DFT results

With DFT-HSE06, we obtain for K2Pt(CN)4 (Pccn) a theoretical band gap of 3.77 eV.
With DFT-HSE06, we obtain for GaAl₂P₃ (Cc) a theoretical band gap of 2.29 eV.
With DFT-r2SCAN, we obtain for NdPtIn (P-62m) a density of 10.91 g/cm³, an energy above competing phases of -68 meV/atom and a states at Fermi level of 0.78 per eV per atom.
Calculations on BaAgO₂ (P4/mmm) (wavelength: 633, thickness: 10) with DFT-PBEsol yield a redness a* of 21, a yellowness b* of 7, a chroma C* of 22, a share of sunlight that a flat surface absorbs of 57 %, a transmittance of daylight through a film 10 nm thick of 86 % and a width of the hyperbolic range of photon energy of 1.58 eV.
With r2SCAN+U, we obtain for FeVMoO₇ (P1̄) (remark: without scattering by spins) a lattice thermal conductivity along a at 300 K by the Boltzmann equation in r2SCAN+U of 1.81 W/(m K), a lattice thermal conductivity along b at 300 K by the Boltzmann equation in r2SCAN+U of 1.13 W/(m K), a lattice thermal conductivity along c at 300 K by the Boltzmann equation in r2SCAN+U of 1.57 W/(m K), a lattice thermal conductivity in its best direction at 300 K by the Boltzmann equation in r2SCAN+U of 1.94 W/(m K) and a mean lattice thermal conductivity with one isotope of each element at 300 K by the Boltzmann equation in r2SCAN+U of 1.51 W/(m K).
Calculations on BeAl2Te4 (I-4) with DFT-r2SCAN yield a shear modulus of 25 GPa and a Young's modulus of 63 GPa.
Calculations on Rb₄CuSi₂O₇ (P1̄) with r2SCAN+U yield a bulk modulus of 38 GPa.
With DFT-r2SCAN, we obtain for Ag₃Cd₂ (C2/m) a formation energy of -0.06 eV per atom.
Calculations on Ba2YIrO6 (Fm-3m) with DFT-r2SCAN yield a shear modulus of 78 GPa and a Young's modulus of 199 GPa.
Calculations on YIn₅ (Cmmm) with DFT-r2SCAN yield a density of 7.29 g/cm³, an energy above competing phases of 77 meV/atom and a states at Fermi level of 0.48 per eV per atom.
Calculations on Ba6Mg23 (Fm-3m) with DFT-r2SCAN (remark: the magnetic order is undecided) yield a net magnetic moment of 0.03 μB per atom.
Calculations on Bi₂GeO₅ (Cmc2₁) with DFT-r2SCAN yield a volume of 14.7 Å³ per atom. As measured, it has a volume of 14.46 Å³/atom (diffraction).
With r2SCAN with spin-orbit coupling, we obtain for Ag5Cl7 (P-1) an inversion energy by r2SCAN (negative if inverted) of 0.03 eV.
With DFT-HSE06, we obtain for MgCrVO₄ (Imma) a theoretical band gap of 2.70 eV.
Calculations on La3Mg2TaO9 (P21/c) with DFT-HSE06 yield a theoretical least direct gap of 5.42 eV, a theoretical band gap with spin-orbit coupling of 5.35 eV, a density of 6.90 g/cm³ and an energy above competing phases of 10 meV/atom. In the lab, LaMg0.6667Ta0.3333O3 (alloy, perovskite) shows an optical gap of 4.6 eV (powder, diffuse reflectance).
With DFT-r2SCAN, we obtain for alpha-Li₃Sb a formation energy of -0.74 eV per atom.
Calculations on Ba3Ge2N2 (P21/m) with DFT-r2SCAN yield a shear modulus of 23 GPa and a Young's modulus of 60 GPa.
With DFT-r2SCAN, we obtain for infinite-layer SrFeO2 (P4/mmm) a volume of 13.7 Å³ per atom. As measured, it has a volume of 13.84 Å³/atom (diffraction).
With derived from AMSET without the carriers' screening of phonons (r2SCAN's bands fitted to HSE06's, with spin-orbit coupling), and from the phonons' Boltzmann equation (r2SCAN+rVV10), we obtain for MgAl2SiN4 (I-42m) a peak figure of merit with holes at 900 K for the lattice scaled from 300 K of 0.0148.
Calculations on 3C-SiC (3 3 1) (F4̄3m) with r2SCAN+rVV10 (remark: may be polar) yield a surface energy of 3.96 J/m². When SiC (hexagonal, P63mc) is measured, the mean surface energy is 3 J/m².
Calculations on Y₃Pd₄ (R3̄) with DFT-r2SCAN yield a plasma energy in r2SCAN of 2.93 eV, a resistivity at 300 K of a square wire 8 nm wide in r2SCAN of 60.8 μΩ cm, a phonon-limited resistivity at 77 K by Ziman's formula in r2SCAN of 7.06 μΩ cm, a Drude lifetime of the electrons at 300 K in r2SCAN of 16.9 fs, a rise of the phonon-limited resistivity with temperature at 300 K in r2SCAN of 0.345 % per K and a ratio of the highest to the lowest resistivity by direction in r2SCAN of 1.17.
Calculations on Sm₂NiPtO₆ (P2₁/c) with r2SCAN+U (remark: 4f levels left out) yield a theoretical least direct gap of 2.35 eV and a theoretical band gap with spin-orbit coupling of 2.20 eV.
With HISS, we obtain for stannite CuZn2GaSe4 (I-42m) a theoretical band gap by HISS of 2.27 eV and a theoretical excess of the least direct gap over the band gap by HISS of 0.00 eV.
Calculations on hausmannite (Mn₃O₄) with r2SCAN+U, from the elastic constants yield a longitudinal sound speed of a polycrystal of 6.59 km/s, a shear sound speed of a polycrystal of 3.21 km/s and a Debye temperature from the elastic constants of 473 K.
With DFT-r2SCAN, we obtain for zinc-blende AlP a share of the positive part of the expansion at 300 K that modes with a negative Grüneisen parameter cancel, by r2SCAN of 27 %, a mean linear thermal expansion at 300 K in the full quasi-harmonic approximation by r2SCAN of 3.5 10⁻⁶/K, a highest thermal expansion in any direction at 300 K by r2SCAN of 3.5 10⁻⁶/K, a lowest thermal expansion in any direction at 300 K by r2SCAN of 3.5 10⁻⁶/K and a thermal expansion along the least expanding axis at 300 K by r2SCAN of 3.5 10⁻⁶/K. When it is measured, the linear thermal expansion coefficient is 4.5 10⁻⁶/K (300 K).
With DFT-r2SCAN, we obtain for α-B (R3̄m) a net magnetic moment of 0.00 μB per atom.
Calculations on OsSbTe (P2₁/c) with AMSET without the carriers' screening of phonons (r2SCAN's bands fitted to HSE06's, with spin-orbit coupling) yield a mobility of electrons at 300 K by AMSET of 28 cm²/(V s), a peak power factor with electrons at 300 K by AMSET of 17.7 μW/(cm K²), a Seebeck coefficient with 10¹⁹ electrons per cm³ at 300 K by AMSET of -375 μV/K, a peak figure of merit with electrons at 300 K for an assumed lattice of 0.36, a mobility of electrons at 300 K by AMSET along the second-best axis of 26 cm²/(V s) and a rate at which polar phonons scatter electrons in the pure crystal at 300 K of 38.0 per ps.
Calculations on BaAg₂SiS₄ (I4̄2m) with DFT-r2SCAN yield a volume of 23.1 Å³ per atom.
With r2SCAN+rVV10, we obtain for MgIn₂Ge₂ (P4/mbm) a formation energy of 0.09 eV per atom.
Calculations on CaCd₂Te₃ (3 3 1̄) (Cc) with r2SCAN+rVV10 yield a surface energy of 0.38 J/m².
Calculations on Ti3BiTe (P4/nmm) with DFT-r2SCAN yield a net magnetic moment of 0.00 μB per atom.
Calculations on Cs₃In₂Sb₂ (Immm) with r2SCAN+rVV10 yield a least plasma energy over polarisations of 0.14 eV, a ratio of the second-greatest to the greatest of the three principal plasma energies of 0.70, a share of sunlight that a flat surface absorbs of 71 %, a transmittance of daylight through a film 10 nm thick of 48 %, a plasmonic quality −ε1/ε2 at 633 nm of 0.00 and a reflectance at 633 nm of 29 %.